{"formula": "monoclinic BaTi2O5", "sg": "C2", "xc": "HSE", "calculated minimum direct energy gap [eV]": 4.23, "bandgap calculated with spin–orbit coupling (SOC) [eV]": 3.70, "lab value": "optical gap 3.4 eV (roughly, at an unstated temperature, from the optical absorption edge, on a single crystal)"}
{"formula": "tetragonal Rb2HgSnSe4", "sg": "I-42m", "xc": "DD-RSH-CAM with spin-orbit coupling", "calculated energy by which the lowest direct gap exceeds the band gap with the DD-RSH-CAM functional [eV]": 0.00}
{"formula": "(001)-oriented stannite Ag2ZnSnS4 surface", "xc": "r2SCAN+rVV10", "ionisation energy [eV]": 5.30}
{"formula": "orthorhombic Cs2CaSe2", "sg": "Ibam", "xc": "r2SCAN+rVV10", "volume per atom [Å3/atom]": 41.0}
{"formula": "monoclinic Rh2Pt5", "sg": "C2/m", "xc": "r²SCAN", "ρ_calc [g/cc]": 18.76, "energy above the convex hull of competing phases [meV per atom]": 4, "cohesive energy Ec [eV atom⁻¹]": 5.61, "Fermi-level density of states [per eV per atom]": 1.23}
{"formula": "triclinic CaSb4O8", "sg": "P-1", "xc": "r²SCAN", "calculated bandgap [eV]": 2.14}
{"formula": "MnGa3(NO2)4(NO3)16", "sg": "P1", "xc": "r2SCAN+rVV10", "remark": "the magnetic order is undecided", "largest site-resolved magnetic moment [μ_B]": 3.31, "magnetization [T]": 0.05, "min(E_non-FM) − EFM [meV per magnetic atom]": 0.0}
{"formula": "monoclinic LiBa4CaSi8B4O28", "sg": "Cm", "xc": "PBE0", "remark": "the magnetic order is undecided", "total magnetic moment per atom [μ_B/atom]": 0.02}
{"formula": "(211)-oriented tetragonal Mg4Cd11SnTe16 surface", "sg": "I-42m", "xc": "r²SCAN", "remark": "may be polar", "surface energy γ [J m-2]": 0.38}
{"formula": "(01-12)-oriented rhombohedral BiScO3 surface", "sg": "R3c", "xc": "r2SCAN+rVV10", "surface energy γ [J m-2]": 0.92}
{"formula": "(011)-oriented monoclinic Sr2VCl6 surface", "sg": "P2_1/c", "xc": "r²SCAN", "surface energy γ [J m-2]": 0.31}
{"formula": "monoclinic VRuP2", "sg": "P2_1/m", "xc": "r²SCAN", "bulk modulus [GPa]": 146}
{"formula": "SrIn2As2", "sg": "P63/mmc", "xc": "HSE06 with spin-orbit coupling where it matters, at 300 K", "valence-band DOS effective mass md* from HSE06 [m_e]": 0.17}
{"formula": "(10-1)-oriented monoclinic Pd16B3 surface", "sg": "C2/c", "xc": "r²SCAN", "electron work function [eV]": 4.41}
{"formula": "(11-20)-oriented hexagonal BiZr4Te3 surface", "sg": "P-6m2", "xc": "r2SCAN+D4", "surface energy γ [J m-2]": 1.11}
{"formula": "rock-salt TiC", "xc": "r²SCAN", "ΔEf [eV atom⁻¹]": -0.98, "lab value": "formation enthalpy -43.9 kcal/mol (cubic face-centered)"}
{"formula": "monoclinic Bi4V2O11", "sg": "P2_1/c", "xc": "r²SCAN", "total magnetic moment per atom [μ_B/atom]": 0.00}
{"formula": "(010)-oriented orthorhombic Ti2ZnN surface", "sg": "Cmcm", "xc": "the study of adsorption in HSE06 (starting from r2SCAN's structures)", "HSE06-calculated hydrogen adsorption energy ΔE_H [eV]": -0.69, "energy of adsorption of OH from the Heyd–Scuseria–Ernzerhof (HSE06) functional [eV]": -0.921, "ΔE_ads(H) − ΔE_ads(OH) (HSE06) [eV]": 0.23}
{"formula": "(0001)-oriented rhombohedral MgNiGe2O6 surface", "sg": "R3", "xc": "r2SCAN+U", "surface energy γ [J m-2]": 1.11}
{"formula": "Nb2PtAl3", "sg": "P63/mmc", "xc": "r²SCAN", "ρ_calc [g/cc]": 8.21, "energy above the convex hull of competing phases [meV per atom]": -100, "cohesive energy Ec [eV atom⁻¹]": 5.65, "Fermi-level density of states [per eV per atom]": 0.22}
{"formula": "trigonal ZnMnS2", "sg": "P3m1", "xc": "r2SCAN+rVV10", "bulk modulus [GPa]": 71}
{"formula": "triclinic Li4Ni3Mn3O12", "sg": "P-1", "xc": "r2SCAN+U", "ΔEf [eV atom⁻¹]": -1.76}
{"formula": "HfNi4Pd", "sg": "F-43m", "xc": "GGA-PBEsol", "volume per atom [Å3/atom]": 12.4}
{"formula": "(211)-oriented tetragonal La2MgSi2 surface", "sg": "P4/mbm", "xc": "r²SCAN", "electron work function [eV]": 3.16}
{"formula": "(101)-oriented α-MoSi2 surface", "case": "slab: large", "xc": "r²SCAN", "r²SCAN adsorption energy of F [eV]": -1.403}
{"formula": "GdHfRh2", "sg": "Fm-3m", "xc": "r2SCAN, from the Fermi surface", "mean plasma energy ħω_p [eV]": 5.98}
{"formula": "orthorhombic Sc3AsS2", "sg": "Immm", "xc": "r²SCAN", "bulk modulus [GPa]": 100}
{"formula": "monoclinic Ir2In5", "sg": "C2/c", "xc": "r²SCAN", "volume per atom [Å3/atom]": 20.7}
{"formula": "triclinic CdGe2O5", "sg": "P-1", "xc": "r2SCAN+rVV10", "calculated bandgap [eV]": 2.50}
{"formula": "(10-12)-oriented hexagonal SrIn2 surface", "sg": "P6_3/mmc", "xc": "r2SCAN+rVV10", "electron work function [eV]": 3.20}
{"formula": "(210)-oriented orthorhombic Hg3CdSe4 surface", "sg": "Pmn2_1", "xc": "r2SCAN+rVV10", "surface energy γ [J m-2]": 0.30}
{"formula": "orthorhombic Y2Te3", "sg": "Fddd", "xc": "r2SCAN+rVV10", "ΔEf [eV atom⁻¹]": -1.69}